DFT results

1. YCoAl2 (Cmcm): DFT-LDA (remark: doubtful: it includes the strain energy of another functional's geometry) enthalpy of formation -0.58 eV per atom
2. cubic SnMoO4 (No. 198), +3% biaxial strain in (001), no Poisson relaxation: DFT (PBEsol) (remark: without LO-TO splitting) maximum zone-center phonon frequency (no LO-TO splitting) 917 cm-1 [observed: SnMoO4 (P213): highest zone-centre phonon = 911 cm⁻¹ (nanostructure, Raman)]
3. α-Ta2C, +1.6% (11-20) biaxial strain: DFT (r2SCAN) perpendicular strain ε_⊥ along the (11-20) normal -0.985 %
4. tetragonal Si5GeSn4 (No. 119), at a pressure of 4 GPa: hybrid DFT (HSE06) cell volume per atom 24.6 Å3/atom
5. tetragonal Ga2MgGeN4 (No. 82): AM05 directionally averaged hole effective mass (harmonic mean) 0.462 mₑ
6. monoclinic Zn3PbTeSe3 (No. 6): HISS calculated direct band gap 2.618 eV, directionally averaged hole effective mass (harmonic mean) 0.666 mₑ, Hill-averaged shear modulus G_H 14.21 GPa, Hill Young's modulus E_H 38.56 GPa, Poisson's ratio (Hill) 0.357, v_L (polycrystal) 3.282 km/s
7. β-TeO3, uniaxially strained by -1.6% along [0001]: DFT (r2SCAN) unit cell dimension a 4.971 Å, cell parameter along the c axis 12.85 Å, density ρ 6.360 g/cm3, mean NN distance 1.911 Å, shortest Te–neighbor distance in the first coordination shell 1.911 Å, longest Te bond length in the first coordination shell 1.911 Å [observed: unstrained TeO3 (R-3c): a = 4.896, c = 13.022 Å (diffraction), density = 5.07 g/cm³]
8. ScTi2B6 (P6/mmm): optB88-vdW enthalpy of formation -0.99 eV per atom